Simulation summary

## NpAgCsS3 (No. 63)
r²SCAN results
modulus of elasticity in shear: 21 GPa
modulus of elasticity: 52 GPa

## Pb2BaBrF5 (No. 129)
r²SCAN results
modulus of elasticity in shear: 16 GPa
modulus of elasticity: 43 GPa

## OsCa2Si2 (No. 71)
r²SCAN results
mass per unit volume: 5.42 g/cc
formation energy ΔEcp relative to the most competing phases: 68 meV per atom
cohesion energy: 4.84 eV/atom
density of states at the Fermi energy: 0.61 per eV per atom

## RhNb9 (No. 63)
PBE results
E_form: 0.01 eV/atom

## Bi2CaSe4 (No. 166)
DD-r2SCANH with spin-orbit coupling results
computed band gap Eg: 0.54 eV

## NbLiN2 (No. 8)
r2SCAN+rVV10 results
E_form: -1.15 eV/atom

## cuprite-type Ag2O
r2SCAN+rVV10 results
mass per unit volume: 7.28 g/cc
formation energy ΔEcp relative to the most competing phases: 29 meV per atom
cohesion energy: 3.19 eV/atom
observed: density 7.22 g/cm³ (cubic, 298 K), cohesive energy 2.92 eV per atom (heats of formation)

## FeCa2LiN2 (No. 121)
r²SCAN results
current spin polarization along the optimal direction: 0.0 %
largest altermagnetic band splitting: 0.00 eV
average altermagnetic spin splitting: 0.000 eV
energy of the lowest non-altermagnetic order relative to the lowest altermagnetic order: -7.0 meV per magnetic atom

## Ir2Mo3Nb3 (No. 155)
r²SCAN results
computed band gap Eg: 0.00 eV

## half-Heusler SnRhTa
r2SCAN+rVV10 results
E_form: -0.52 eV/atom

## ordered Ga0.5Al0.5P (No. 122)
PBE results
volume per atom: 20.9 A^3/atom

## UB2C (R-3m)
r²SCAN results
mass per unit volume: 9.98 g/cc
formation energy ΔEcp relative to the most competing phases: -7 meV per atom
cohesion energy: 6.86 eV/atom
density of states at the Fermi energy: 0.27 per eV per atom

## CdBaSi2O6 (No. 15)
r²SCAN results
magnetization M: 0.00 μB/atom

## BeB2C2 (No. 122)
PBE results
E_form: 0.03 eV/atom

## SnHg2F6 (No. 2)
r²SCAN results
E_form: -2.13 eV/atom

## CsCu3TiS4 (P2)
r2SCAN+rVV10 results
mass per unit volume: 3.82 g/cc
formation energy ΔEcp relative to the most competing phases: 8 meV per atom
cohesion energy: 4.37 eV/atom

## V2CdO4 (No. 88)
HSE06 results
largest atom-resolved magnetic moment: 1.53 μ_B
μ0M: 0.00 T
ferromagnetic stabilization energy relative to the lowest competing magnetic order: -8 meV per magnetic atom
observed: V2CdO4 (I41/amd): ordered moment 1.19 μB (powder, for V)

## CrGd2O4 (No. 64)
r2SCAN+U results
largest atom-resolved magnetic moment: 6.84 μ_B
μ0M: 0.00 T
ferromagnetic stabilization energy relative to the lowest competing magnetic order: -29 meV per magnetic atom

## high-temperature clinoenstatite (MgSiO3)
HSE06 results
volume per atom: 10.8 A^3/atom
observed: MgSiO3 (Pbca): volume 10.41 Å³/atom (diffraction)

## WCrN2 (No. 63)
r²SCAN results
E_form: -0.62 eV/atom

## Cu4Ca2Si3P (No. 99)
r²SCAN results
volume per atom: 15.8 A^3/atom

## ScLiCl2 (No. 194)
r²SCAN results
bulk modulus B0: 51 GPa

## PtICl (No. 2)
r2SCAN+rVV10 results
volume per atom: 27.9 A^3/atom

## KRuP2O8 (No. 12)
r²SCAN results
computed Eg (direct): 1.01 eV